At the HSE06 level, cubic SrPdAg4 (F-43m, No. 216) (remark: doubtful: the average over energy may be far from the value at the Fermi level itself, and can even change the other way) shows a density of states within about 0.4 eV of the Fermi level of 0.251 states/eV per atom. According to r2SCAN, rhombohedral CaLa2CrO6 (R-3, No. 148) has a spin polarisation near the Fermi level of 100 % and a largest spin moment on one atom of 1.827 μB. At the r2SCAN level, Te substituting for As (next to 4 In) in In5Ga2P5As2 (Imm2) (1 in 4) shows a lattice constant a of 4.136 Å, a lattice constant b of 4.161 Å, a lattice constant c of 41.54 Å, a mean distance from the doped site to its 4 nearest neighbours of 2.868 Å and a change in volume per atom of 2.785 %. According to PBEsol, Cd replacing Na (CdNa) (5-fold site) in triclinic sodium manganese pyrophosphate (Na2MnP2O7) (P-1, No. 2) (1 of 8 replaced) has a largest spin moment on one atom of 4.318 μB. According to r2SCAN, a neutral H interstitial in SrMg2Pd (Cmcm) (32-atom cell) has a largest shift of a host atom of 0.098 Å. According to PBEsol, monoclinic TiV5 (P2/m, No. 10) has a volume of 13.5 Å³/atom. At the r2SCAN level, Hf replacing Ti (HfTi) (next to 6 Ge, 4 Si, 2 Ti and 2 W) in monoclinic Ti3WGe4Si4 (P2, No. 3) (1 of 6 replaced) shows a density of states within about 0.4 eV of the Fermi level of 0.350 states/eV per atom. At the PBEsol level, tetragonal La2Y2Ge2O (I4/mmm, No. 139) shows an elastic constant C33 of 138.8 GPa, an elastic constant C44 of 26.49 GPa, a Poisson's ratio (Hill average) of 0.279, a longitudinal speed of sound in a polycrystal of 4.690 km/s, a transverse speed of sound in a polycrystal of 2.596 km/s and an elastic Debye temperature of 300.3 K. At the r2SCAN level, Mg3Ag3Zn2 (Immm) shows a lattice constant a of 3.329 Å, a lattice constant b of 4.511 Å, a lattice constant c of 18.22 Å, a density of 6.399 g/cm³, a mean distance to the nearest neighbour of 2.743 Å and a shortest distance between two atoms of 2.681 Å. According to PBEsol, a (0001) film of MoPt3Pd3 (about 9 Å thick (on the ordered crystal's own axes)) has a work function of 5.31 eV. At the LDA level, a film with its surfaces parallel to the (001) planes of Y3Cu2Zn4 (~8 Å thick, indexed on the ordered crystal's axes, outermost Y replaced by Lu) shows a density of states within about 0.2 eV of the Fermi level of 0.899 states/eV per atom. According to r2SCAN+rVV10, Ir5Al6 (Immm) has a volume of 14.2 Å³/atom. At the HSE06 level, the (010) surface plane of monoclinic Ga2SeTe2 (Cc, No. 9) (7.0 Å thick layer) shows a surface energy of 0.47 J/m2. According to HSE06, orthorhombic cadmium gallate (CdGa2O4) (Ama2, No. 40) has a calculated widest gap near the Fermi level of 2.756 eV and a calculated gap between filled and empty levels of 2.756 eV. Experiment gives CdGa2O4 (Fd-3m) a band gap of 3.5 eV (powder, diffuse reflectance). At the PBEsol level, Sb replacing Mo (SbMo) in monoclinic MoAl5 (C2/c, No. 15) (1 of 6 replaced) shows a substitution energy of 4.05 eV. According to PBEsol, trigonal Mg2Ti4CN (P-3m1, No. 164) has an elastic constant C33 of 200.1 GPa, an elastic constant C44 of 35.72 GPa, a Poisson's ratio (Hill average) of 0.259, a longitudinal speed of sound in a polycrystal of 7.120 km/s, a transverse speed of sound in a polycrystal of 4.063 km/s and an elastic Debye temperature of 548.0 K.